Computed values

1. LiVNCl (P-6m2), on the lattice of LiNbNCl: PBEsol magnetic moment 0.20 μB/atom
2. Zn$_{5}$MgO$_{6}$ (No. 156), +2% (0001) biaxial strain, out-of-plane dimension fixed: PBE+D3 theoretical smallest direct gap 1.199 eV
3. hexagonal SnTi$_{3}$, P = 3 GPa: PBEsol lattice constant a 5.790 Å, lattice constant c 4.666 Å, density 6.432 g/cm³, mean distance to the nearest neighbour 2.859 Å, shortest distance from Sn to its first shell of neighbours 2.885 Å, longest distance from Sn to its first shell of neighbours 2.895 Å [lab value: SnTi3 (P63/mmc) at ambient pressure: density 6 g/cm³; SnTi3 (hexagonal D0_19, P63/mmc) at ambient pressure: a = 5.916, c = 4.764 Å (literature value)]
4. MoNb$_{5}$C$_{3}$O$_{3}$ (No. 156), using the Nb$_{5}$MoC$_{3}$N$_{3}$ cell parameters: PBEsol density of states within about 0.4 eV of the Fermi level 0.481 states/eV per atom
5. ordered W$_{0.5}$Mo$_{0.5}$N (No. 25), ε = -1.5% along [001], all other strain components zero: PBE mean distance to the nearest neighbour 2.170 Å, shortest distance from W to its first shell of neighbours 2.150 Å, longest distance from W to its first shell of neighbours 2.193 Å
6. B$_{3}$As$_{3}$N$_{8}$ (No. 6): PET-OMat-S+D3(BJ) (machine-learned potential) lowest optical phonon at the zone centre (negative if imaginary) -85.84 cm⁻¹
7. ZnHgCd$_{2}$Se$_{4}$ (No. 8), ε$_{biax}$ = +1% in the (001) plane: PBE lattice constant a 14.43 Å, lattice constant b 4.345 Å, lattice constant c 7.405 Å, density 5.869 g/cm³, mean distance to the nearest neighbour 2.593 Å, shortest distance from Hg to its first shell of neighbours 2.716 Å
8. Ca2GaSi (Amm2): PET-OMAD-S (machine-learned potential) volume 24.2 Å³/atom
9. ordered W$_{0.75}$Mo$_{0.25}$C (No. 44): PBEsol volume 10.3 Å³/atom
10. ordered Mg$_{0.5}$Cd$_{0.5}$Te (No. 123), [001] axis strained uniaxially by -0.5%: revPBE density of states within about 0.2 eV of the Fermi level 0.222 states/eV per atom, mean Fermi velocity 4.328 10⁵ m/s
11. 6R-CaSi2 (R-3m): PBE density of states at the Fermi level 0.161 states/eV per atom
12. L10 NiCo, P = 10 GPa: PBEsol volume 10.0 Å³/atom
13. PdAg3Au2Sn2 (Pm), +1% biaxial strain in the (010) plane: PBE longest distance from Ag to its first shell of neighbours 3.112 Å, strain normal to the (010) plane -1.188 %
14. Al2AsSb (P3m1), -3% biaxial strain in the (0001) plane, other dimensions held: WC theoretical smallest direct gap 0.560 eV
15. Ga$_{4}$TeSe$_{2}$S (No. 156), P3m1 site ordering, fraction of unlike pairs = 0%: LDA theoretical band gap 0.33 eV
16. zinc oxide (No. 216), ε$_{biax}$ = -1% in the (111) plane: PBE (remark: without LO-TO splitting) highest zone-center phonon 372 cm-1 [lab value: unstrained ZnO (P63mc): highest zone-centre phonon 551.7 cm⁻¹ (single crystal, 10 K, inelastic neutron scattering)]
17. Ni2AlAsO6 (Cmcm): PBE+U largest spin moment on one atom 1.800 μB
18. Al$_{2}$GaN$_{3}$ (No. 36), using the InAl$_{2}$N$_{3}$ cell parameters: PBE lowest optical phonon at the zone centre (negative if imaginary) 171.0 cm⁻¹, mean electronic relative permittivity 5.301, long-wavelength refractive index (mean over directions) 2.302 [lab value: Al2GaN3 (alloy, P63mc): refractive index 2.211 (film, along c, prism coupling at 632.8 nm)]
19. divanadium nitride (No. 164), using the Ta$_{2}$N cell parameters: r2SCAN (remark: without LO-TO splitting) highest zone-center phonon 461 cm-1
20. LuYAl2O6 (P4/mmm), at 3 GPa: LAK hole mass (harmonic mean over directions) 0.766 m_e
21. Al$_{2}$CuNi (No. 123): LDA elastic Debye temperature 502.4 K
22. Ag2LiScBr6 (Fm-3m), at 6 GPa: GLLB-SC (remark: doubtful) hole mass (harmonic mean over directions) 0.980 m_e
23. ReVSr$_{2}$O$_{6}$ (No. 225): AM05 density of states within about 0.2 eV of the Fermi level 0.408 states/eV per atom, largest spin moment on one atom 0.000 μB
24. TiSiO4 (P2), +3% uniaxial strain along [001]: rigid-ion Morse (force field) volume 15.8 Å³/atom
25. GaBN$_{2}$ (No. 189), P = 1 GPa: rev-vdW-DF2 hole mass (harmonic mean over directions) 1.157 m_e
26. TiGe$_{2}$O$_{6}$ (No. 5), [001] axis strained uniaxially by +3%: GLLB-SC electron effective mass 1.46 m_e
27. ordered W$_{0.5}$Mo$_{0.5}$O$_{2}$ (No. 8), P = 4 GPa: rev-vdW-DF2 hole mass (harmonic mean over directions) 0.419 m_e
28. In4S2SeTe (P3m1, no. 156), +1.5% (0001) biaxial strain: PET-MAD-S 1.6+D3(BJ) (machine-learned potential) volume 29.8 Å³/atom
29. ordered W$_{0.5}$Mo$_{0.5}$Te$_{2}$ (No. 187): optB88-vdW formation energy -0.07 eV/atom
30. wurtzite Si$_{0.5}$Ge$_{0.5}$: GFN1-xTB (tight binding) shear modulus (Hill average) 38.13 GPa, Young's modulus (Hill average) 97.92 GPa, elastic constant C11 133.2 GPa, elastic constant C12 52.18 GPa, elastic constant C13 39.79 GPa, elastic constant C33 150.8 GPa
31. SnZrSe$_{4}$ (No. 10), using the TiSnSe$_{4}$ cell parameters: rev-vdW-DF2 density of states within about 0.2 eV of the Fermi level 0.262 states/eV per atom
32. ordered Ge$_{0.125}$Si$_{0.875}$ (No. 215): PBEsol Poisson's ratio (Hill average) 0.228, Vickers hardness (empirical estimate) 9.100 GPa, longitudinal speed of sound in a polycrystal 7.892 km/s, transverse speed of sound in a polycrystal 4.685 km/s, elastic Debye temperature 565.7 K